First-principles data

## Rb2PdF2Br2 in Pmm2, #25
PBEsol results
theoretical E_g (direct): 1.318 eV

## stannite Cu2CdSiTe4, -3% uniaxial strain along [100]
HSE06 results
theoretical E_g (direct): 1.275 eV
elastic strain energy: 3.223 meV/atom
uniaxial stress (tension positive): -1.180 GPa

## indium aluminum antimonide In3Al4Sb7 in R3m, #160
vdW-DF-C09 results
theoretical E_g (direct): 0.534 eV

## strontium lutetium sulfide SrLu2S4 in Fd-3m, #227
HSEsol results
theoretical E_g (direct): 3.606 eV

## Ba2InO3Br in P4/nmm, #129, +2% biaxial strain in the (001) plane, other dimensions held
PBEsol results
theoretical E_g (direct): 2.207 eV

## Ag2CdGeS4 in I-42m, #121, +2% uniaxial strain along [100], other dimensions held
LDA results
theoretical E_g (direct): 0.323 eV
expt.: unstrained Ag2CdGeS4 (Pna21): optical gap = 2.32 eV (at an unstated temperature, by diffuse reflectance spectroscopy)

## ordered In0.25Ga0.5Al0.25P in Pmm2, #25
evGW0@PBEsol results
theoretical E_g (direct): 2.207 eV

## ordered Ga0.6Al0.4P0.2As0.8 in R3m, #160
PBEsol0 results
theoretical E_g (direct): 2.652 eV

## ordered W0.75Mo0.25S0.75Se1.25 in P3m1, #156
HSE06+D3(BJ) results
theoretical E_g (direct): 1.346 eV

## Rb4AuI2Cl in P2/m, #10
HSE06 results
theoretical E_g (direct): 4.078 eV

## NaYOsH6 in F-43m, at 8 GPa
HISS results
theoretical E_g (direct): 4.954 eV

## ordered Cd0.5Hg0.25Zn0.25Te in P-4m2, #115
LDA results
theoretical E_g (direct): 0.248 eV

## ordered ZnSiP0.5As1.5 in C2, #5, +1% biaxial strain in the (001) plane
GW (G₀W₀@r2SCAN) results
theoretical E_g (direct): 1.762 eV

## BaAgSb in P63/mmc
M05-2X results
theoretical E_g (direct): 3.148 eV

## Te2Se in R3m, #160, at 0.5 GPa
MN15 results
theoretical E_g (direct): 1.876 eV

## copper gallium chloride CuGaCl4 in I-4, #82, -2% biaxial strain in the (001) plane
MS2 results
theoretical E_g (direct): 2.278 eV